Calculated properties

Formula; Space group; System; observed; Functional; Calculated band gap [eV]
CaZrS3; Pnma; (010) surface, 3.7 Å film; -; r2SCAN+D3(BJ); 2.52
(001)-oriented MgMnGe surface; P4/nmm; film thickness 19.3 Å; -; r²SCAN; 0.00
Al2TaVO8; I-4; -; -; mBJ; 2.74
FeB-type YPt; Pnma; (100) surface, 10.4 Å film; -; revPBE; 0.00
(10-10)-oriented 2H-silicon carbide surface; P63mc; 13.4-Å-thick slab passivated with hydrogen; bulk SiC (2H, P63mc): band gap 3.2 eV; r²SCAN; 3.04
alpha-cristobalite SiO2; P41212; (001) surface, 10.7 Å film; bulk SiO2 (phase not stated): band gap 9.0 eV (indirect); HSEsol; 5.35
(010)-oriented In3Ga2As5 surface; Cm; film thickness 8.5 Å; -; PBE; 0.88
Al4AsP3; P-43m; -; -; HSE06@PBE; 1.98
Cd2PbHg3S3Se3; P31m; -; -; HSE06; 1.19
Ca2NI; R-3m; -; -; PBEsol; 2.17
Li2AlInSe4; I-4; -; -; r²SCAN; 2.74
Ti3S4; P63/m; -; -; PBEsol; 0.00
BaSeS3; P21/m; -; -; PBE+D3(BJ); 0.84
rock-salt SnSe; Fm-3m; (110) surface, 14.7 Å film; bulk SnSe (B29, Pnma): band gap 0.88 eV; PBEsol; 0.00
BaSrHgBi2; Ima2; -; -; PBE+D3; 0.00
Hf2Te3S3; Pm; two-dimensional structure, 3 layers thick; -; r2SCAN+D3(BJ)-ATM; 0.00
Co; Fm-3m; (111) surface, 4.0 Å film; bulk Co (A1, Fm-3m): band gap 0 eV (metallic, no gap); LDA (VWN); 0.00
ZnCdTe2; P-4m2; -; -; PBE; 0.76
InGaSb2; P3m1; (11-20) surface, 9.1 Å film; bulk Ga0.5In0.5Sb (alloy, F-43m): band gap 0.43 eV; HSEsol; 1.44
alpha-gallium fluoride; -; -; band gap 9.6 eV (rhombohedral); GW (G₀W₀@PBEsol); 8.49
(110)-oriented B2 CaCd surface; -; film thickness 8.0 Å; -; RPBE; 0.00
CdCl2 (cadmium chloride); R-3m; two-dimensional structure, 1 layer thick; bulk CdCl2 (R-3m): band gap 6.4 eV (single crystal, near-normal-incidence reflectance); rSCAN; 4.56
Cu (copper); -; (111)-oriented film, slab thickness of about 8 Å; -; LDA; 0.00
Ga2AlSb3; P3m1; -; -; LDA; 0.29